Task: estimate the DFT-r2SCAN result for tetragonal Tb2Mg7Ru (P4/mmm) (remark: 4f moments left out).
Answer: net spin moment 0.0 μB/atom

Task: estimate the r²SCAN+rVV10 result for α-ZnCl2.
Answer: net spin moment 0.0 μB/atom

Measurements on Co2MnSn0.5Sb0.5 (alloy, Fm-3m) find a saturation moment per atom of 1.315 μB (5 K, SQUID).
Task: estimate the DFT-r2SCAN result for tetragonal Mn2Co4SnSb (P4/mmm).
Answer: net spin moment 1.4 μB/atom

Q: What does DFT-PBE give for Fe4Co9 (R-3m)?
A: The net spin moment is 2.0 μB/atom.

Q: What does r²SCAN+rVV10 give for trigonal LiAgBi2Se4 (P-3m1)?
A: The net spin moment is 0.0 μB/atom.

Q: What does DFT-r2SCAN give for cubic CsLiWO4 (F-43m)?
A: The net spin moment is 0.0 μB/atom.

Task: estimate the DFT-r2SCAN result for KMg2GaF6 (R3m).
Answer: net spin moment 0.0 μB/atom

Q: What does DFT-PBE give for orthorhombic ScNiGa2 (Cmcm)?
A: The net spin moment is 0.0 μB/atom.

Q: What does r²SCAN+U+rVV10 give for orthorhombic TlFeO2 (Ima2)?
A: The net spin moment is 0.0 μB/atom.

Task: estimate the DFT-r2SCAN result for orthorhombic LaMn2PdO6 (Immm).
Answer: net spin moment 0.0 μB/atom

Q: What does DFT-PBE give for orthorhombic CoRhAs (Pnma)?
A: The net spin moment is 0.1 μB/atom.

When NiMnO3 (R-3) is measured, the saturation moment per atom is 0.152 μB (0 K).
Task: estimate the PBE+U result for ilmenite NiMnO3 (R-3).
Answer: net spin moment 0.2 μB/atom